TaMo7 (P4/mmm), -2.4% uniaxial strain along [110] / DFT-r2SCAN / strain averaged over the two transverse directions: 0.590 %
CuSnO2 (C2/m) / rMS-RPBEl / maximum site-projected spin moment: 0.584 μ_B
SrNiS3 (P6_3/mmc) / MS2 / electronic density of states near the Fermi level (within about 0.2 eV): 0.182 states/eV per atom
NiRhAl2 (Imm2) / DFT-PBEsol / formation enthalpy: -0.63 eV/atom
CdSc2O4 (Fd-3m), at 4 GPa / optB88-vdW / CBM effective mass: 0.37 m0
CoAl7 (Fm-3m) / optB86b-vdW / electronic density of states near the Fermi level (within about 0.2 eV): 0.484 states/eV per atom
NaAgO2 (Pmmm) / GW (G₀W₀@r2SCAN) / theoretical minimum direct band gap: 2.579 eV
LaZnGe (P63/mmc) / WC / theoretical bandgap energy: 0.00 eV
SnSiC2 (Pmm2) / rev-vdW-DF2 (remark: doubtful) / Fermi velocity averaged over the Fermi surface: 6.469 10⁵ m/s
B4P2AsSb (P3m1) / GFN1-xTB (tight binding) / atomic volume: 13.3 A^3/atom
RbZnBi (P4/nmm) / DFT-r2SCAN / formation enthalpy: -0.34 eV/atom
LiOsCl6 (R-3m), at 1 GPa / PBEsol+SOC (remark: doubtful: the cells may be in different spin or electronic states, so their differences needn't come from the stated change) / net magnetization: 0.34 μ_B/atom
TiMoReS6 (P3m1), at 2 GPa / DFT-HSE06 / theoretical bandgap energy: 0.00 eV
WAg12 (Im-3) / DFT-r2SCAN / atomic volume: 17.9 A^3/atom
WTa2S4Se2 (P-6m2), -1.5% biaxial strain in the (0001) plane / HSE06+D3(BJ) / electronic density of states near the Fermi level (within about 0.2 eV): 0.395 states/eV per atom
ordered TiGa0.5Al1.5 (R-3m), on the lattice of Hf2GaAl3 / DFT-HSE06 / isotropic shear modulus μ (Hill approximation): 76.76 GPa / Young's modulus E in the Hill approximation: 176.0 GPa / elastic stiffness coefficient c11: 186.3 GPa / elastic stiffness coefficient c12: 30.38 GPa / elastic stiffness coefficient c13: 33.15 GPa / elastic stiffness coefficient c33: 181.2 GPa
LaAuO2 (Pnnm), +1.5% biaxial strain in the (010) plane, other dimensions held / DFT-r2SCAN / theoretical minimum direct band gap: 2.714 eV
beta-Cr2N (P-31m), -1.6% uniaxial strain along [0001] / rMS-RPBEl / atomic volume: 9.5 A^3/atom; vs measured: unstrained Cr2N (P-31m): volume = 9.97 Å³/atom (diffraction)
MnCo2Ga3 (P4/mmm) / DFT-HSE06 (remark: doubtful) / formation enthalpy: -0.14 eV/atom
PtPd3Ni4 (I4/mmm) / DFT-PBEsol / elastic stiffness coefficient c13: 188.1 GPa / elastic stiffness coefficient c33: 275.9 GPa / elastic stiffness coefficient c44: 128.2 GPa / maximum site-projected spin moment: 0.771 μ_B / polycrystalline Poisson's ratio ν (Hill average): 0.322 / longitudinal acoustic velocity (polycrystalline average): 5.257 km s⁻¹
CaNiSi2 (Cmmm) / DFT-PBEsol / electronic density of states near the Fermi level (within about 0.2 eV): 0.403 states/eV per atom / isotropic shear modulus μ (Hill approximation): 68.89 GPa / Young's modulus E in the Hill approximation: 169.1 GPa / total energy with respect to the Cmcm structure: 34.35 meV/atom / polycrystalline Poisson's ratio ν (Hill average): 0.227 / longitudinal acoustic velocity (polycrystalline average): 7.053 km s⁻¹
Ni5Cu3 (Cmmm) / EAM (force field) / compression modulus: 159 GPa
Cu2ScAlSe4 (Aem2) / DFT-PBEsol / theoretical bandgap energy: 0.26 eV
Hf4CrN4 (I4/m), on the lattice of Hf4TiN4 / DFT-PBEsol / electronic density of states near the Fermi level (within about 0.2 eV): 0.286 states/eV per atom / spin polarization P close to the Fermi level: -38.39 % / maximum site-projected spin moment: 0.368 μ_B
Mg2YTaO6 (R3) / MACE-MPA-0 (machine-learned potential) / elastic stiffness coefficient c44: 74.08 GPa / polycrystalline Poisson's ratio ν (Hill average): 0.271 / longitudinal acoustic velocity (polycrystalline average): 6.468 km s⁻¹ / transverse elastic wave velocity in the polycrystal: 3.628 km s⁻¹ / Debye temperature from elastic wave velocities: 524.3 K
ordered K0.5Na0.5CuS (Pnnm) / DFT-PBEsol (remark: doubtful: it relaxed to a cell whose proportions differ from the given one's by over 8%) / theoretical bandgap energy: 0.24 eV
InAl4NP4 (R3m) / PET-OMat-S (machine-learned potential) / atomic volume: 19.7 A^3/atom
In6S7 (P21/m), +1.5% biaxial strain in the (001) plane, other dimensions held / DFT-PBEsol / theoretical bandgap energy: 0.19 eV; vs measured: unstrained In6S7 (P21/m): band gap = 0.64 eV (single crystal, electrical conductivity and Hall coefficient against temperature)
Cu6BiSn (P-6m2) / DFT (LDA) / atomic volume: 14.4 A^3/atom
ordered CsEuAs0.5Sb0.5 (P4mm) / DFT-PBEsol / crystal density: 5.263 g/cm^3 / average nearest-neighbor distance ⟨dNN⟩: 3.298 Å / unit-cell edge length a: 5.325 Å / lattice constant c: 8.527 Å / Eu-site bond length averaged over the 4 nearest neighbours: 3.118 Å
ZrPtS4 (P-1) / DFT (LDA) / CBM effective mass: 1.01 m0
ordered Sn0.5Ge0.5S2, 2D slab / DFT-HSE06 / IP: 7.15 eV